calcium ferrite-type strontium indate / rMS-RPBEl / calculated energy gap 2.27 eV [experiment: band gap = 3.67 eV (orthorhombic, powder, diffuse reflectance)]
MnSiO3 (space group Pmma) / hybrid DFT (HSE06) (remark: not the ground state) / calculated energy gap 2.68 eV
ordered KNa0.5Li0.5S0.5Se0.5 (space group Pmm2), biaxial ε∥ = -0.5%, (100) plane / hybrid DFT (HSE06) / calculated energy gap 3.51 eV
KMgAgTe2 (space group I-4m2) / GW (G₀W₀@PBE) / calculated energy gap 2.27 eV
niobium gallium carbide MAX phase, +1.5% (0001) biaxial strain, out-of-plane dimension fixed / HISS / calculated energy gap 0.00 eV
AlB2-type zirconium diboride (space group P6/mmm), +4.5% shear, axes [11-20] and [1-100] / DFT-PBEsol / calculated energy gap 0.00 eV
Zr5S2Se6Te2 (space group P3m1) / rVV10 / calculated energy gap 0.00 eV
ordered Mg0.5Cd0.25Zn0.25Se (space group Amm2) / AM05 / calculated energy gap 1.54 eV